Computed values

According to PBEsol, a (100) slab of orthorhombic TiVSi$_2$ [#71] (film thickness 6.8 Å) has a near-Fermi-level density of states (DOS, window half-width ≈ 0.2 eV) of 0.801 states/eV per atom.
According to r²SCAN, trigonal NiCuAl$_3$ [#164] has a near-Fermi-level density of states (DOS, window half-width ≈ 0.2 eV) of 0.172 states/eV per atom.
At the r²SCAN level, a (110) slab of L10 PdNi [#123] (film thickness 3.8 Å) shows a near-Fermi-level density of states (DOS, window half-width ≈ 0.2 eV) of 1.433 states/eV per atom, a spin polarization around the Fermi energy of -78.97 % and a largest atomic spin magnetic moment of 1.051 μB.
At the PBE level, L10 CoPt shows a near-Fermi-level density of states (DOS, window half-width ≈ 0.2 eV) of 1.137 states/eV per atom, an avg. Fermi velocity v$_F$ of 3.713 10⁵ m/s, a spin polarization around the Fermi energy of -64.63 % and a largest atomic spin magnetic moment of 1.905 μB. Measurements on it find an ordered moment of 1.7 μB (for Co, on a powder).
At the PBE level, a (101) slab of collapsed tetragonal CaFe$_2$As$_2$ (film thickness 7.3 Å) (remark: doubtful) shows a near-Fermi-level density of states (DOS, window half-width ≈ 0.2 eV) of 1.290 states/eV per atom.
At the LDA level, trigonal GeSi$_3$C$_3$Sn [#156] shows a near-Fermi-level density of states (DOS, window half-width ≈ 0.2 eV) of 0.138 states/eV per atom, a Voigt–Reuss–Hill shear modulus of 68.01 GPa, a Young's modulus (Voigt–Reuss–Hill average) of 176.4 GPa, an elastic stiffness coefficient c$_{11}$ of 229.6 GPa, an elastic stiffness coefficient c$_{12}$ of 87.84 GPa and an elastic stiffness coefficient c$_{13}$ of 89.42 GPa.
At the PBEsol level, a (10$\bar{1}$0)-cut slab of TaN (thickness ≈ 8 Å, Nb substituted for the outermost Ta) shows a near-Fermi-level density of states (DOS, window half-width ≈ 0.2 eV) of 0.434 states/eV per atom.
At the LDA level, the (100) surface of Mn2FeSn [Ama2] (8.6 Å film) shows a near-Fermi-level density of states (DOS, window half-width ≈ 0.2 eV) of 0.981 states/eV per atom, a spin polarization around the Fermi energy of -46.72 % and a largest atomic spin magnetic moment of 3.832 μB.